Calculated properties

| Compound | Symmetry | Case | Theory | Remark | Result | experiment |
|---|---|---|---|---|---|---|
| Hg dopant in GaN | - | - | VASP (HSE06 on PBE+U geometries) | - | trap energy measured from the top of the valence band 0.9931 eV; log10 of the hole-capture rate coefficient -11.1 cm³/s; DLTS peak temp. 569 K; rate coefficient for radiative electron capture 0.360 10⁻¹³ cm³/s | - |
| CaO (quicklime) | - | - | PBE0 | - | volume per atom 14 Å3/atom | volume 13.97 Å³/atom (293 K, diffraction) |
| PrNiSi | I41md | (101) surface, no spin | r²SCAN | - | specific surface energy 1.4 J/m² | - |
| PaAl4 | I4/mmm | - | BEEF-vdW | the magnetic order is undecided | highest magnetic moment on any atom 0.66 μB; μ0M 0.11 T; magnitude of the spin polarisation of the Fermi-level density of states 40 %; min(E_non-FM) − EFM 3 meV per magnetic atom | - |
| KSnCl3 (potassium trichlorostannate) | P2_12_12_1 | - | r2SCAN+rVV10 | - | hole polaron level above the VBM 2.20 eV; self-trapping energy EST of a hole 0.84 eV | - |
| Cu2InAlO4 | C2/c | - | HSE06 | - | calculated Eg 2.5 eV | - |
| 30 nm Ge:P ([P] = 4×10²⁰ cm⁻³) on Ge:Ga ([Ga] = 1×10¹⁷ cm⁻³) after a 800 °C/10 s anneal | - | - | r2SCAN solubilities by mass action, with pair-diffusion equations | - | active dopant conc. (surface) 7.37 10¹⁹ cm⁻³ | - |
| Na3ScBr6 | C2/m | - | r2SCAN+rVV10 | - | ΔEf -1.8 eV atom⁻¹ | - |
| KCaBr3 (potassium calcium bromide) | Cmcm | - | HSE06 | - | calculated Eg 5.7 eV | - |
| ZnSO4·H2O | C2/c | - | r²SCAN | - | D_calc 3.36 g/cc; energy above the lowest-energy combination of other phases -26 meV atom⁻¹; cohesive energy (E_coh) 4.02 eV atom⁻¹ | density 3.195 g/cm³ (monoclinic) |
| ScPdAu2 | P4/mmm | - | PBEsol | - | calculated Eg 0.0 eV | - |
| NaPaO3 | Pnma | - | HSE06 | - | calculated Eg 5.1 eV | - |
| O dopant in Al42Ga4In2N48 | - | - | VASP (PBEsol, Makov-Payne) | - | depth of E(+/−) -0.452 eV; E_opt 0.942 eV | - |
| LaZn3P3 | P63/mmc | - | r2SCAN+rVV10 | - | net magnetic moment μ 0.0 Bohr magnetons per atom | - |
| InAs, doped with 10^20 cm⁻³ Zn, grown at 900 °C with anion share 1 | - | - | VASP (PBEsol with hybrid band edges) | - | log10 of the hole concentration in cm⁻³ 19.64; log10 of the solubility limit in cm⁻³ 20.21; supersaturation of the dopant -0.0432 eV | - |
| 1:1:1 Br/CH3/P-terminated Si(111) surface (ε = −2%) | - | - | VASP (HSE06) | - | depth of the valence band maximum below the vacuum level 5.08 eV; surface electron affinity 4.13 eV | - |